Q: What does GGA-PBEsol give for trigonal Cd2HgS2Se in P3m1, #156?
A: The density is 6.042 g/cm³, the mean distance to the nearest neighbour is 2.551 Å, the lattice constant a is 4.188 Å, the lattice constant c is 10.28 Å and the mean distance from the Hg site to its 4 nearest neighbours is 2.606 Å.

Q: What does GGA-PBEsol give for rhombohedral PbSnS2 in R-3m, #166?
A: The density is 6.560 g/cm³, the mean distance to the nearest neighbour is 2.895 Å, the lattice constant a is 4.117 Å, the lattice constant c is 20.18 Å and the mean distance from the Pb site to its 6 nearest neighbours is 2.946 Å.
Experimentally, PbSnS2 (teallite, Pnma) has a density of 6.4 g/cm³.

Task: estimate the r²SCAN result for orthorhombic Hf2ScKO6 in Amm2, #38.
Answer: density 6.545 g/cm³, mean distance to the nearest neighbour 2.085 Å, lattice constant a 8.136 Å, lattice constant b 5.659 Å, lattice constant c 5.919 Å and mean distance from the Hf site to its 4 nearest neighbours 2.025 Å

Task: estimate the GGA-PBEsol result for orthorhombic NbMnC2 in Amm2, #38.
Answer: density 7.791 g/cm³, mean distance to the nearest neighbour 1.858 Å, lattice constant a 2.647 Å, lattice constant b 3.714 Å, lattice constant c 7.454 Å and mean distance from the Nb site to its 15 nearest neighbours 2.526 Å

Task: estimate the GGA-PBEsol result for BaSrZrSnO6 in F-43m (+1.6% biaxial strain in the (001) plane).
Answer: density 6.164 g/cm³, mean distance to the nearest neighbour 2.235 Å, shortest distance from O to its first shell of neighbours 2.032 Å, longest distance from O to its first shell of neighbours 2.097 Å and strain normal to the (001) plane -0.859 %

Task: estimate the GGA-PBE result for trigonal BeCdSSe in P3m1, #156.
Answer: density 4.490 g/cm³, mean distance to the nearest neighbour 2.281 Å, lattice constant a 3.879 Å, lattice constant c 13.19 Å and mean distance from the Be site to its 4 nearest neighbours 2.284 Å

Task: estimate the GGA-PBEsol result for rhombohedral LuSeF in R-3m, #166.
Answer: density 7.707 g/cm³, mean distance to the nearest neighbour 2.533 Å, lattice constant a 3.946 Å, lattice constant c 26.16 Å and mean distance from the Se site to its 4 nearest neighbours 2.771 Å

Q: What does GGA-PBEsol give for tetragonal ordered TlI0.5Br0.5 in P4/mmm, #123?
A: The density is 6.678 g/cm³, the mean distance to the nearest neighbour is 3.367 Å, the lattice constant a is 4.761 Å, the lattice constant c is 6.753 Å and the mean distance from the I site to its 6 nearest neighbours is 3.370 Å.

Q: What does GGA-PBE give for rhombohedral ordered In0.5Ga1.5O3 in R32, #155?
A: The density is 6.451 g/cm³, the mean distance to the nearest neighbour is 1.979 Å, the lattice constant a is 5.189 Å and the lattice constant c is 27.81 Å.

Task: estimate the GGA-PBEsol result for monoclinic Al5AgCo in Cm, #8.
Answer: density 4.793 g/cm³, mean distance to the nearest neighbour 2.540 Å, lattice constant a 9.076 Å, lattice constant b 2.812 Å, lattice constant c 8.194 Å and β of the conventional cell 91.74 °

Q: What does GGA-PBEsol give for B2 AlSc?
A: The density is 3.189 g/cm³, the mean distance to the nearest neighbour is 2.898 Å, the lattice constant a is 3.346 Å and the mean distance from the Al site to its 8 nearest neighbours is 2.898 Å.
In the lab, it shows a = 3.45 Å (CsCl type, 298 K).

Q: What does GGA-PBEsol give for L10 iron platinum in P4/mmm, #123?
A: The density is 15.54 g/cm³, the mean distance to the nearest neighbour is 2.656 Å, the lattice constant a is 2.687 Å, the lattice constant c is 3.712 Å and the mean distance from the Pt site to its 12 nearest neighbours is 2.667 Å.
Measurements on FePt (P4/mmm) find a = 2.724, c = 3.72 Å (X-ray diffraction). Measurements on FePt (tetraferroplatinum, tetragonal, P4/mmm) find a density of 15.16 g/cm³.

Task: estimate the r²SCAN result for orthorhombic Mo2WTaAs4 in Pmm2, #25.
Answer: density 10.78 g/cm³, mean distance to the nearest neighbour 2.560 Å, lattice constant a 3.358 Å, lattice constant b 6.735 Å, lattice constant c 5.834 Å and mean distance from the As site to its 6 nearest neighbours 2.570 Å

Task: estimate the GGA-PBEsol result for cubic RbAu (rubidium auride) in Pm-3m, #221 (-4.5% biaxial strain in the (001) plane).
Answer: density 7.520 g/cm³, mean distance to the nearest neighbour 3.441 Å, shortest distance from Rb to its first shell of neighbours 3.441 Å, longest distance from Rb to its first shell of neighbours 3.441 Å and strain normal to the (001) plane 4.840 %
When unstrained RbAu (CsCl type, Pm-3m) is measured, the density is 6.78 g/cm³.

Q: What does GGA-PBEsol give for tetragonal Ni3Co3Ru2 in P4mm, #99?
A: The density is 10.39 g/cm³, the mean distance to the nearest neighbour is 2.488 Å, the lattice constant a is 3.539 Å, the lattice constant c is 7.082 Å and the mean distance from the Ru site to its 12 nearest neighbours is 2.503 Å.

Q: What does r²SCAN give for monoclinic Y3AlSc2N6 in P2/m, #10?
A: The density is 5.144 g/cm³, the mean distance to the nearest neighbour is 2.271 Å, the lattice constant a is 5.717 Å, the lattice constant b is 3.283 Å, the lattice constant c is 8.045 Å and the β of the conventional cell is 90.53 °.

Task: estimate the GGA-PBE result for L11 PtCo in R-3m, #166.
Answer: density 15.50 g/cm³, mean distance to the nearest neighbour 2.659 Å, lattice constant a 2.701 Å, lattice constant c 12.92 Å and mean distance from the Co site to its 12 nearest neighbours 2.680 Å
In experiments on PtCo (P4/mmm), the density is 15.5 g/cm³.

Q: What does r²SCAN give for CdSnSTe in P4/mmm?
A: The density is 6.120 g/cm³, the mean distance to the nearest neighbour is 2.879 Å, the lattice constant a is 4.292 Å, the lattice constant c is 5.758 Å and the mean distance from the Cd site to its 6 nearest neighbours is 2.983 Å.

Task: estimate the GGA-PBEsol result for monoclinic In6S7 (hexaindium heptasulfide) in P21/m, #11.
Answer: density 5.165 g/cm³, mean distance to the nearest neighbour 2.598 Å, lattice constant a 9.058 Å, lattice constant b 3.882 Å, lattice constant c 17.06 Å and β of the conventional cell 101.8 °
In the lab, it shows a = 9.09, b = 3.887 Å (crystal structure determination, on the paper's own axes).

Task: estimate the GGA-PBE result for rhombohedral Ga2In2PSb3 in R3m, #160.
Answer: density 5.150 g/cm³, mean distance to the nearest neighbour 2.650 Å, lattice constant a 4.425 Å, lattice constant c 43.65 Å and mean distance from the P site to its 4 nearest neighbours 2.566 Å

Q: What does GGA-PBE give for hexagonal GaInTe3 in P63/mmc, #194?
A: The density is 5.670 g/cm³, the mean distance to the nearest neighbour is 2.859 Å, the lattice constant a is 4.619 Å, the lattice constant c is 17.99 Å and the mean distance from the Te site to its first shell of neighbours is 2.947 Å.

Q: What does r²SCAN give for tetragonal Ru2SrBaO6 in P4/mmm, #123?
A: The density is 6.886 g/cm³, the mean distance to the nearest neighbour is 2.145 Å, the lattice constant a is 3.981 Å, the lattice constant c is 7.960 Å and the mean distance from the Ru site to its 6 nearest neighbours is 1.991 Å.

Q: What does PBE+D3(BJ) give for 1T-SnSe2 in P-3m1?
A: The density is 5.986 g/cm³, the mean distance to the nearest neighbour is 2.731 Å, the lattice constant a is 3.841 Å, the lattice constant c is 6.007 Å and the mean distance from the Sn site to its 6 nearest neighbours is 2.731 Å.
Experiment gives it a density of 6.01 g/cm³ (trigonal) and a = 3.811, c = 6.141 Å (diffraction).

Task: estimate the GGA-PBEsol result for MnCdTe2 in R3m (spins alternating (10-10) planes).
Answer: density 5.532 g/cm³ and mean distance to the nearest neighbour 2.703 Å

Q: What does GGA-PBEsol give for rhombohedral Co2Cu3AgSb2 in R3m, #160?
A: The density is 9.107 g/cm³, the mean distance to the nearest neighbour is 2.478 Å, the lattice constant a is 4.026 Å, the lattice constant c is 25.72 Å and the mean distance from the Sb site to its first shell of neighbours is 2.812 Å.

Task: estimate the GGA-PBEsol result for hexagonal Co2Ti in P63/mmc, #194.
Answer: density 7.759 g/cm³, mean distance to the nearest neighbour 2.434 Å, lattice constant a 4.653 Å, lattice constant c 7.566 Å and mean distance from the Ti site to its 16 nearest neighbours 2.753 Å

Task: estimate the r²SCAN result for hexagonal TiMoN2 in P-6m2, #187.
Answer: density 7.311 g/cm³, mean distance to the nearest neighbour 2.142 Å, lattice constant a 2.882 Å, lattice constant c 5.426 Å and mean distance from the Mo site to its 6 nearest neighbours 2.137 Å

Task: estimate the r²SCAN result for trigonal ordered Ge0.5Sn0.5O2 in P312, #149.
Answer: density 3.435 g/cm³, mean distance to the nearest neighbour 1.782 Å, lattice constant a 5.407 Å, lattice constant c 9.750 Å and mean distance from the Sn site to its 4 nearest neighbours 1.936 Å

Q: What does GGA-PBEsol give for rhombohedral ScInO3 in R3m, #160?
A: The density is 5.393 g/cm³, the mean distance to the nearest neighbour is 2.081 Å, the lattice constant a is 3.424 Å, the lattice constant c is 18.90 Å and the mean distance from the Sc site to its 5 nearest neighbours is 2.033 Å.

Q: What does GGA-PBEsol give for Ta3NbC4 in Cmmm?
A: The density is 12.95 g/cm³ and the mean distance to the nearest neighbour is 2.215 Å.

Q: What does GGA-PBEsol give for monoclinic VInY2O7 in Cm, #8?
A: The density is 4.489 g/cm³, the mean distance to the nearest neighbour is 1.907 Å, the lattice constant a is 6.927 Å, the lattice constant b is 9.405 Å, the lattice constant c is 5.297 Å and the β of the conventional cell is 102.4 °.

Q: What does GGA-PBE give for cubic perovskite lead zirconate?
A: The density is 7.845 g/cm³, the mean distance to the nearest neighbour is 2.266 Å, the lattice constant a is 4.186 Å and the mean distance from the Zr site to its 6 nearest neighbours is 2.093 Å.
When it is measured, the density is 7.9826 g/cm³ (cubic perovskite, 520 K, X-ray density from lattice constant) and a = 4.15 Å (cubic, 573 K).